Computed values

We ran HSE06 on TlMnF₄·H₂O (C2/c) and found that its sizes of the largest moments within atomic spheres (Mn) is 3.29 μB. In the lab, TlMnF4(H2O) (phase not stated) shows an ordered moment of 3.39 μB (powder, for Mn, neutron diffraction). We ran r2SCAN on ZrAuB (Cmcm) and found that its elastic constant (C44) is 120 GPa, its elastic constant (C55) is 166 GPa and its elastic constant (C66) is 136 GPa. We ran GW (G₀W₀@r2SCAN) on the calcium zirconium oxide Ca₆ZrO₈ (Fm-3m) and found that its computed least direct gap is 6.84 eV, its quasiparticle weight at valence top is 0.77, its quasiparticle weight at conduction bottom is 0.84, its computed band gap with spin-orbit coupling is 6.82 eV and its computed least direct gap with spin-orbit coupling is 6.82 eV. When La₅As₄Te (C2/m) is calculated with r2SCAN+rVV10, the elastic constant (C46) is -16.6 GPa. When intermetallic Ba₂Ca₆Ir (Fm-3m) is calculated with r2SCAN, the states at the Fermi level per eV per atom of its element (Ba 5d) is 1.02, the states at the Fermi level per eV per atom of its element (Ca 3d) is 0.43 and the states at the Fermi level per eV per atom of its element (Ir 5d) is 0.083. We ran r2SCAN on intermetallic La₂Pt₄AuGa₃ (P-4m2) and found that its plasma frequency is 3.99 eV, its rms Fermi velocity is 6.00 ×10⁵ m/s, its resistivity times mean free path is 19.4 ×10⁻¹⁶ Ω m², its lowest plasma frequency is 3.56 eV, its highest plasma frequency is 4.18 eV and its resistivity times mean free path along best axis is 17.3 ×10⁻¹⁶ Ω m². We ran r2SCAN+rVV10 on phosphorus (Pmna) and found that its volume is 20.9 Å³/atom. When P (Cmce) is measured, the volume is 19.03 Å³/atom (293 K, diffraction). We ran r2SCAN on the lanthanum ruthenium rhodium germanide La₂RuRh₃Ge₄ (P-4m2) (remark: metallic, and in good metals electrons carry most of the heat) and found that its bulk over shear modulus is 1.74, its longitudinal sound speed is 5.08 km/s, its transverse sound speed is 2.90 km/s, its mean sound speed is 3.22 km/s, its Debye temperature is 361 K and its minimum lattice thermal conductivity is 0.86 W/(m K). When the lithium lead plutonium chloride Li₂PbPuCl₈ (P-1) is calculated with r2SCAN+rVV10, the hole mass (at 3° from c) is 0.69 m_e, the hole mass (at 22° from a) is 4.5 m_e and the hole mass (at 21° from the normal to the ac plane) is 10 m_e. We ran r2SCAN on the thallium mercury plutonium oxide Tl₄HgPu₃O₁₂ (Im-3m) and found that its nearest neighbours (Pu–O) is 1.91 Å, its nearest neighbours (Hg–O) is 2.39 Å and its nearest neighbours (Tl–O) is 3.04 Å. When tetragonal ZrOS (P4/nmm) is calculated with GW (G₀W₀@r2SCAN), the computed least direct gap is 1.85 eV, the quasiparticle weight at valence top is 0.78, the quasiparticle weight at conduction bottom is 0.80, the computed band gap with spin-orbit coupling is 1.80 eV and the computed least direct gap with spin-orbit coupling is 1.80 eV. We ran r2SCAN+U on Magnéli phase Ti₇O₁₃ and found that its other spins edge below the valence band top is 0.17 eV and its other spins edge above the conduction band bottom is 0.06 eV. We ran r2SCAN+rVV10 on AgIBr₅ (P-1) and found that its states at the Fermi level per eV per atom of its element (Ag 4d) is 0.25, its states at the Fermi level per eV per atom of its element (I 5p) is 0.039 and its states at the Fermi level per eV per atom of its element (Br 4p) is 0.16. When Pt4Cu3Ga2 (C2/m) is calculated with r2SCAN, the shear modulus is 50.8 GPa, the Young's modulus is 141 GPa, the Poisson ratio is 0.38, the density is 14.9 g/cm³, the hydrostatic bulk modulus is 201 GPa and the universal anisotropy index is 4.7. We ran r2SCAN on LaPt4Si12 (Im-3) and found that its plasma frequency is 3.89 eV, its rms Fermi velocity is 4.15 ×10⁵ m/s and its resistivity times mean free path is 15.3 ×10⁻¹⁶ Ω m². When the barium europium iron oxide BaEuFe₂O₅ (P4/mmm) is calculated with HSE06, the sizes of the largest moments within atomic spheres (Eu) is 6.03 μB and the sizes of the largest moments within atomic spheres (Fe) is 3.76 μB. We ran r2SCAN on BaGaTaO5 (C2/c) and found that its formation energy is -2.91 eV/atom. When niobium gallium carbide (R3m) is calculated with r2SCAN, the electrons per atom (filled shells, C 2p) is 3.1 and the band centre from the Fermi level (filled shells, C 2p) is -4.74 eV. When intermetallic SrAg₂InGa (Imm2) is calculated with r2SCAN, the states at the Fermi level is 0.40 per eV per atom. When VCs₂I₄Br₂ (P-1) is calculated with r2SCAN+U+rVV10, the electron density of states mass is 2.1 m_e, the effective density of conduction states at 300 K is 7.8e+19 per cm³, the distance to the next conduction band of its spin is 0.09 eV, the distance to the conduction bottom of the other spin is 1.14 eV, the hole mass is 1.3 m_e and the hole density of states mass is 2.3 m_e. When the lithium cerium uranium nitride Li₆CeU₂N₆ (P-3) is calculated with r2SCAN, the mean Bader charge (Li) is 0.85 e, the mean Bader charge (Ce) is 1.82 e, the mean Bader charge (U) is 2.21 e and the mean Bader charge (N) is -1.89 e. When the sodium lead chromium chloride NaPbCrCl₆ (P-31c) is calculated with r2SCAN+U+rVV10, the effective density of valence states at 300 K is 5.2e+20 per cm³, the distance to the next valence band of its spin is 0.00 eV and the distance to the valence top of the other spin is 0.31 eV. When BiYGeO₅ (Pbca) is calculated with r2SCAN, the formation energy is -2.40 eV/atom. We ran r2SCAN+rVV10 on the rubidium silver actinium bromide Rb₂AgAcBr₆ (P2₁/c) and found that its band centre from the valence band top (filled shells, Ac 5f) is -1.53 eV, its electrons per atom (filled shells, Br 4p) is 5.5 and its band centre from the valence band top (filled shells, Br 4p) is -1.78 eV. When B20 rhodium germanide is calculated with r2SCAN, the mean Bader charge (Rh) is -0.43 e and the mean Bader charge (Ge) is 0.43 e. We ran r2SCAN+U on the magnesium nickel iron oxide Mg₆NiFeO₈ (Pmmm) and found that its electron density of states mass is 2.5 m_e, its effective density of conduction states at 300 K is 1e+20 per cm³, its distance to the next conduction band of its spin is 0.32 eV, its hole mass is 20 m_e, its hole density of states mass is 16 m_e and its effective density of valence states at 300 K is 1.6e+21 per cm³. When the tantalum molybdenum boride TaMoB₂ (Amm2) is calculated with r2SCAN (remark: metallic, and in good metals electrons carry most of the heat), the electronic thermal conductivity by Wiedemann Franz at 300 K is 49 W/(m K), the bulk over shear modulus is 1.49, the longitudinal sound speed is 7.17 km/s, the transverse sound speed is 4.27 km/s, the mean sound speed is 4.72 km/s, the Debye temperature is 637 K and the minimum lattice thermal conductivity is 1.8 W/(m K). We ran r2SCAN on the dysprosium nickel phosphide Dy₂Ni₁₂P₇ (P-6) and found that its interband ε2 (3 eV) is 11 and its interband ε2 (5 eV) is 7.0. We ran r2SCAN+U on cobalt arsenate (P2₁/c) and found that its nearest neighbours (As–O) is 1.68 Å and its nearest neighbours (Co–O) is 2.00 Å. When the potassium thulium fluoride K₃TmF₆ (P2₁/c) is calculated with r2SCAN, the electrons per atom (filled shells, K 3p) is 6.0, the band centre from the valence band top (filled shells, K 3p) is -9.21 eV, the electrons per atom (filled shells, Tm 5d) is 1.1, the band centre from the valence band top (filled shells, Tm 5d) is -1.26 eV, the electrons per atom (filled shells, F 2p) is 5.7 and the band centre from the valence band top (filled shells, F 2p) is -0.63 eV. When sternbergite (AgFe2S3) (Cmce) is calculated with r2SCAN, the electron mass (along a) is 0.82 m_e, the electron mass (along c) is 1.6 m_e and the electron mass (along b) is 2.1 m_e. We ran r2SCAN+U on BaMn3Fe3O11 (Cmcm) and found that its gap slope with pressure is 8.0 meV/GPa, its computed gap slope with log volume is -1.46 eV, its computed least direct gap slope with log volume is -1.58 eV, its log moment slope with log volume is 0.28 and its hydrostatic bulk modulus is 182 GPa.